First-principles data

| Formula | Space group | Case | Method | Remark | Volume [Å³/atom] | experimental value |
|---|---|---|---|---|---|---|
| chalcopyrite ZnGeSb<sub>2</sub> | I-42d, No. 122 | +3% (001) biaxial strain | GGA-PBEsol | - | 28.9 | - |
| tetragonal Rh<sub>5</sub>Zn | P4/mmm, No. 123 | +0.8% (001) biaxial strain | SevenNet-0 (machine-learned potential) | - | 14.3 | - |
| scheelite-type lanthanum arsenate | - | - | SevenNet-l3i5 (machine-learned potential) | - | 13.7 | - |
| orthorhombic Y<sub>2</sub>Ti<sub>3</sub>MnAl<sub>4</sub>C<sub>2</sub> | Fmmm, No. 69 | - | r²SCAN | not the ground state | 16.8 | - |
| beta-lithium aluminide | - | +1.5% (110) biaxial strain | PET-MAD-S 1.6 (machine-learned potential) | - | 16.3 | - |
| rhombohedral SrCdAsI | R-3m, No. 166 | +1% (0001) biaxial strain | PET-OMat-S+D3(BJ) (machine-learned potential) | - | 32.3 | - |
| tetragonal germanium disulfide | I-42d, No. 122 | - | r²SCAN+D3(BJ) | - | 23.2 | volume 22.88 Å³/atom (diffraction) |
| tetragonal NiCuIn<sub>4</sub> | P4/mmm, No. 123 | - | GGA-PBEsol | - | 19.7 | - |
| bcc sodium | - | -2.25% (111) biaxial strain | rVV10 | doubtful: the k-mesh, or the interpolation on it, may be too coarse | 33.7 | unstrained Na (Im-3m): volume 39.49 Å³/atom (293 K, diffraction) |
| tetragonal Zn<sub>2</sub>SnSiAs<sub>4</sub> | I-4, No. 82 | - | r²SCAN+D3(BJ)-ATM | - | 23.0 | - |
| half-Heusler HfPdSn | - | - | BEEF-vdW | - | 21.7 | volume 20.83 Å³/atom (diffraction) |
| cubic zirconium nitride | - | - | vdW-DF3-opt1 | - | 11.9 | volume 11.99 Å³/atom (diffraction) |
| orthorhombic scandium(III) sulfide (Sc<sub>2</sub>S<sub>3</sub>) | Fddd, No. 70 | - | r²SCAN | - | 21.4 | - |
| monoclinic LaScAu<sub>2</sub>Ga<sub>2</sub> | C2/m, No. 12 | - | HSE | - | 21.1 | - |
| orthorhombic La<sub>2</sub>AgCu | Amm2, No. 38 | - | GGA-PBEsol | - | 25.5 | - |
| cubic PdCuSc<sub>2</sub> | Fm-3m, No. 225 | - | GGA-PBEsol | - | 17.1 | - |